Calculated properties

- Ga2SeSTe [Cc]: r2SCAN+D3(BJ)-ATM electron effective mass 0.41 mₑ
- trigonal MgCd$_{3}$Hg$_{2}$Se$_{6}$ [P3m1]: N12 elastic stiffness constant C$_{44}$ 13.38 GPa, ν$_{H}$ 0.353, polycrystalline longitudinal elastic wave velocity v$_{l}$ 3.356 km s⁻¹, transverse sound velocity v$_{t}$ of the polycrystalline aggregate 1.601 km s⁻¹, Debye temperature from elastic constants 175.7 K
- tetragonal Co$_{2}$PdPt$_{5}$ [I4/mmm], -1.2% uniaxial deformation along [001]: r²SCAN V/N 14.4 Å³ per atom
- Gd2MnFe2 [Immm]: LDA+U density of states N(E) averaged over approximately E$_{F}$ ± 0.2 eV 1.073 states/eV per atom, spin polarization around the Fermi energy 2.49 %, highest spin moment of any atom 7.007 Bohr magnetons
- rhombohedral Ca$_{2}$In$_{4}$S$_{7}$O [R3m]: GGA-PBEsol formation energy from the elements -1.09 eV/atom
- tetragonal ScZrTi$_{2}$Sb$_{2}$ [I4mm]: DFT-LDA formation energy from the elements -0.76 eV/atom
- rhombohedral BaIrZnIn [R3m]: vdW-DF3-opt2 density of states N(E) averaged over approximately E$_{F}$ ± 0.2 eV 0.653 states/eV per atom, average v$_{F}$ 3.584 10⁵ m/s
- trigonal VHfS$_{3}$Se [P3m1]: LDA (VWN) density of states N(E) averaged over approximately E$_{F}$ ± 0.2 eV 0.327 states/eV per atom, spin polarization around the Fermi energy 63.19 %, highest spin moment of any atom 1.011 Bohr magnetons
- rhombohedral TaTe$_{2}$H [R3m]: rev-vdW-DF2 softest optical mode frequency at q = 0 (negative if unstable) 109.0 cm^-1
- Hg3SSe2 [P3m1], -2.4% uniaxial strain along [11-20], other dimensions held: GGA-PBEsol E(ε) − E(0) 3.616 meV per atom, σ (uniaxial, tension positive) -1.777 GPa
- monoclinic PtS$_{2}$O$_{8}$ [C2/m]: optB88-vdW electron effective mass 2.31 mₑ
- vacancy-ordered double perovskite cesium hexachlorotellurate(IV): HSE06+BSE electron–hole binding energy of the lowest direct excitonic state 0.852 eV, lowest dipole-allowed exciton energy 2.746 eV, n at 589 nm including e–h interaction 2.084
- 1T-palladium diselenide, -2% uniaxial deformation along [0001]: MACE-MPA-0 (machine-learned potential) (remark: without LO-TO splitting) top zone-centre optical mode 192 cm^-1 [experiment: unstrained PdSe2 (orthorhombic puckered pentagonal layered, Pbca): highest zone-centre phonon 271.5 cm⁻¹ (300 K, Raman)]
- chalcopyrite CuGaSe2 [I-42d], at 1 GPa: vdW-DF-cx calculated energy band gap 0.38 eV [experiment: CuGaSe2 (I-42d) at ambient pressure: band gap 1.63 eV]
- B2NP [Pmc21]: rSCAN hole conductivity effective mass (directional harmonic mean) 0.305 mₑ
- orthorhombic Fe$_{3}$CoNi [Cmcm]: EAM (force field) (remark: doubtful: it relaxed to a cell whose proportions differ from the given one's by over 8%) V/N 11.5 Å³ per atom